Simulation summary

In experiments on GeO2 (P42/mnm), the volume is 9.22 Å³/atom (diffraction). At the SevenNet-0+D3(BJ) (machine-learned potential) level, rutile germanium dioxide (P4₂/mnm) shows a mean atomic volume of 10 Å³ per atom.

According to PBE, Pb₂SSe (R3̄m) has a mean atomic volume of 28 Å³ per atom.

At the RPBE+D3 level, Li₂BrCl (P4/mmm) shows a mean atomic volume of 19 Å³ per atom.

In experiments on K3NaS2O8 (P-3m1), the volume is 14.59 Å³/atom (diffraction). According to MACE-MPA-0 (machine-learned potential), glaserite K₃NaS₂O₈ has a mean atomic volume of 16 Å³ per atom.

According to PBEsol, Ru₃Ti₂Al (P3̄m1) has a mean atomic volume of 14 Å³ per atom.

At the PBE level, K₂Pt₄Se₃S₃ (Cm) shows a mean atomic volume of 25 Å³ per atom.

Experiment gives AlN (P63mc) a volume of 10.43 Å³/atom (diffraction). According to PBE, zinc-blende aluminum nitride has a mean atomic volume of 11 Å³ per atom.

As measured, Si (Fd-3m) has a volume of 20.02 Å³/atom (diffraction). According to PBEsol, hexagonal diamond silicon (P6₃/mmc) has a mean atomic volume of 20 Å³ per atom.

Measurements on Mg3P2 (Pn-3m) find a volume of 20.75 Å³/atom (diffraction). According to r2SCAN, magnesium phosphide (Mg₃P₂) (Pn3̄m) has a mean atomic volume of 21 Å³ per atom.

When TaS2 (P63/mmc) is measured, the volume is 19.18 Å³/atom (diffraction). At the PBE+D3(BJ) level, 2H-tantalum disulfide shows a mean atomic volume of 19 Å³ per atom.

According to PBEsol, Co2NiCu (C2/m) has a mean atomic volume of 11 Å³ per atom.

At the PET-OMat-S+D3(BJ) (machine-learned potential) level, SnGe5N8 (Pm) shows a mean atomic volume of 13 Å³ per atom.

At the PET-OMat-S (machine-learned potential) level, In₂GaAlSb₃As (Pmm2) shows a mean atomic volume of 32 Å³ per atom.

When CdI2 (R3m) is measured, the volume is 35.47 Å³/atom (diffraction). According to PBE+D3(BJ), cadmium iodide (CdI₂) (R3m) has a mean atomic volume of 35 Å³ per atom.

According to PET-OMat-S (machine-learned potential), Na₄Li₂ZnGa₂ (Cm) has a mean atomic volume of 24 Å³ per atom.

According to vdW-DF-cx, Ga4P3As (Amm2) has a mean atomic volume of 22 Å³ per atom.

At the optB88-vdW level, WMoSeTe3 (Imm2) shows a mean atomic volume of 26 Å³ per atom.

According to GFN1-xTB (tight binding), GaAl3PAs3 (Pm) has a mean atomic volume of 22 Å³ per atom.

As measured, GaPO4 (P3121) has a volume of 12.60 Å³/atom (173 K, diffraction). At the MACE-MPA-0 (machine-learned potential) level, α-gallium phosphate shows a mean atomic volume of 14 Å³ per atom.

In the lab, ZnS (F-43m) shows a volume of 20.51 Å³/atom (diffraction). At the PBEsol level, zinc-blende ZnS (F-43m) shows a mean atomic volume of 20 Å³ per atom.

Experiment gives Nb3Sn (Pm-3n) a volume of 18.64 Å³/atom (diffraction). According to r2SCAN, A15 niobium-tin has a mean atomic volume of 19 Å³ per atom.

At the PET-OMAD-S (machine-learned potential) level, Cd₃SeTe₂ (P3m1) shows a mean atomic volume of 32 Å³ per atom.

As measured, HfGeO4 (I41/a) has a volume of 10.34 Å³/atom (diffraction). According to r2SCAN, hafnium germanate (HfGeO₄) (Cmmm) has a mean atomic volume of 11 Å³ per atom.

At the PET-OMat-S (machine-learned potential) level, iron palladium (FePd) (R3̄m) shows a mean atomic volume of 14 Å³ per atom.

In experiments on InP (F-43m), the volume is 25.41 Å³/atom (diffraction). At the PET-MAD-S 1.6+D3(BJ) (machine-learned potential) level, indium phosphide (InP) shows a mean atomic volume of 25 Å³ per atom.

At the SevenNet-l3i5 (machine-learned potential) level, HfCoNiSi₂ (C2/m) shows a mean atomic volume of 14 Å³ per atom.

According to PBEsol+D3(BJ), CsKNaAlH₆ (F4̄3m) has a mean atomic volume of 13 Å³ per atom.

At the PBEsol level, PtPdAlZn (Fmmm) shows a mean atomic volume of 14 Å³ per atom.

According to PBEsol, BaPbZr₂O₆ (Pmm2) has a mean atomic volume of 15 Å³ per atom.

According to r2SCAN, La₄HfTi₃O₁₄ (R3̄m) has a mean atomic volume of 13 Å³ per atom.

In experiments on SnSe2 (P-3m1), the volume is 25.73 Å³/atom (diffraction). According to PBE+D3(BJ), 1T-tin diselenide (P3̄m1) has a mean atomic volume of 26 Å³ per atom.

At the PBE level, YTiSi (P4/nmm) shows a mean atomic volume of 21 Å³ per atom.